HSE06+D3 gives C12H12N2Se2 (#2) (3 GPa) a calculated smallest direct gap of 2.872 eV and a hole mass (harmonic mean over directions) of 1.468 m_e. HSE06 predicts that Hg3Zn3Se4Te2 (#8) has a calculated smallest direct gap of 0.786 eV. optB88-vdW predicts that C6H9N5Pd (#2) (4 GPa) has a calculated smallest direct gap of 2.654 eV. PBEsol gives Rb2Na3Br5 (C2/m) a calculated smallest direct gap of 3.884 eV. r2SCANh predicts that Sn2MgO3 (#31) (+1% isotropic strain within the (001) plane) has a calculated smallest direct gap of 2.318 eV and a median energy of the optical transitions of 5.095 eV. HSE06 predicts that CsBrF6 (#166) (uniaxial strain ∥ [0001]: +3%, transverse dimensions constant) has a calculated smallest direct gap of 5.319 eV, an energy relative to the unstrained cell of 0.015 meV/atom and a uniaxial stress, positive in tension of 0.418 GPa. rev-vdW-DF2 predicts that C5FeO5 (#15) (4.5 GPa) has a calculated smallest direct gap of 3.331 eV. HSE06 gives AgNaIn2S4 (I-42m) a calculated smallest direct gap of 2.050 eV. HSE06 gives Al4CO4 (#36) (ε_[100] = +1%, uniaxial) a calculated smallest direct gap of 5.282 eV, a median energy of the optical transitions of 10.86 eV, an energy relative to the unstrained cell of 0.858 meV/atom and a uniaxial stress, positive in tension of 2.305 GPa. HSE06 gives Cs2K2Zn4Sb3P (Cm) (+1.6% uniaxial strain along [001]) a calculated smallest direct gap of 0.684 eV, an energy relative to the unstrained cell of 1.805 meV/atom and a uniaxial stress, positive in tension of 1.128 GPa. HSE06+D3(BJ) predicts that GeH4 (#15) (2 GPa) has a calculated smallest direct gap of 6.890 eV. HSE06 predicts that Sr3Ga2As4 (C2/c) has a calculated smallest direct gap of 1.474 eV. HSE06+D3 gives Sn2PtS3Se3 (#156) (1.5 GPa) a calculated smallest direct gap of 1.973 eV. B3LYP gives Ba2Lu2S5 (#46) a calculated smallest direct gap of 3.348 eV. In experiments on Se (P3221), the smallest direct gap is 1.95 eV (at an unstated temperature). r2SCAN+D3(BJ) predicts that rhombohedral Se (#148) (remark: doubtful: two programs disagree under rev-vdW-DF2) has a calculated smallest direct gap of 1.701 eV. GW (G0W0 from LDA) gives ordered In0.25Al0.75P (#38) (+2% isotropic strain within the (100) plane) a calculated smallest direct gap of 2.043 eV. HSE06 gives KTlCdSnS4 (#23) a calculated smallest direct gap of 3.482 eV. HSE06 gives Ba3Mg2Cu2As4 (P-3m1) a calculated smallest direct gap of 1.256 eV. HSE06 predicts that CaCdC2O6 (#148) has a calculated smallest direct gap of 6.368 eV and a hole mass (harmonic mean over directions) of 2.008 m_e. B1WC gives RuFeP4 (P2/m) (+2% biaxial strain in the (001) plane, other dimensions held) a calculated smallest direct gap of 1.660 eV. HSE06+D3 predicts that C7H5P (#7) has a calculated smallest direct gap of 4.170 eV. r2SCAN+D3(BJ)-ATM predicts that Ba2GaNbO6 (P4/mmm) (-0.8% uniaxial strain along [100]) has a calculated smallest direct gap of 1.507 eV. HSE06+D3 predicts that CO2 (#60) (0.5 GPa) has a calculated smallest direct gap of 8.384 eV. LAK predicts that ordered Ga0.5Al0.5N (#8) has a calculated smallest direct gap of 3.914 eV. PBEsol predicts that Zn2LaBiO6 (#148) (+3.6% shear, axes [11-20] and [1-100]) has a calculated smallest direct gap of 1.656 eV. Experiment gives unstrained C4H10N2O4 (P212121) an optical gap of 5.1 eV (single crystal, UV-vis absorbance and diffuse reflectance edge). HSE06+D3 predicts that C4H10N2O4 (#19) (-1.5% isotropic strain within the (001) plane) has a calculated smallest direct gap of 6.726 eV and a hole mass (harmonic mean over directions) of 4.715 m_e. HSE06 gives ordered BaSrSi0.5Ge0.5 (#115) a calculated smallest direct gap of 0.536 eV. GW (G0W0 from HSE06) predicts that RbLiMoO4 (#173) has a calculated smallest direct gap of 7.335 eV. r2SCAN+rVV10 predicts that BS (#42) has a calculated smallest direct gap of 3.446 eV. MS0 predicts that In2Si2O7 (#11) (ε_[100] = +0.75%, uniaxial) has a calculated smallest direct gap of 3.181 eV. LDA gives Ti2SnSSe5 (P3m1) (on the lattice of Hf2SnSSe5) (remark: doubtful: the gap is so narrow that the bands may be crossed or inverted) a calculated smallest direct gap of 0.115 eV. mBJ predicts that PbSnCdSe3 (P21/m) has a calculated smallest direct gap of 1.323 eV.